First-principles data

Compound	Space group	Method	Volume per atom [A^3/atom]	measured
GaI2	C2	PBEsol	38.7	GaI2 (R3c): volume = 39.97 Å³/atom (diffraction)
tetragonal GeTaV	P4/nmm, #129	PBEsol	15.0	-
monoclinic C4HfNb2W	Cm, #8	PBEsol	11.0	-
orthorhombic ordered InP0.25As0.25Sb0.5	Amm2, #38	PET-OMAD-S (machine-learned potential)	30.5	-
tetragonal Al3CePd	-	r²SCAN	19.5	-
LaYAg2	Fm-3m	r²SCAN	25.9	-
cubic NiPdSnTi	F-43m, #216	PET-OMat-S (machine-learned potential)	15.7	-
monoclinic Hg2O4SrZn	P2/m, #10	MACE-MPA-0+D3(BJ) (machine-learned potential)	16.7	-
Co6HfGe4	P-6m2	PET-OMat-S (machine-learned potential)	13.0	-
NpOSe	P4/nmm	PBEsol	16.7	volume = 17.31 Å³/atom (100 K, diffraction)
TiZn	P4/mmm	PBEsol	14.8	-
alpha-C3Mg2	-	LDA	12.4	-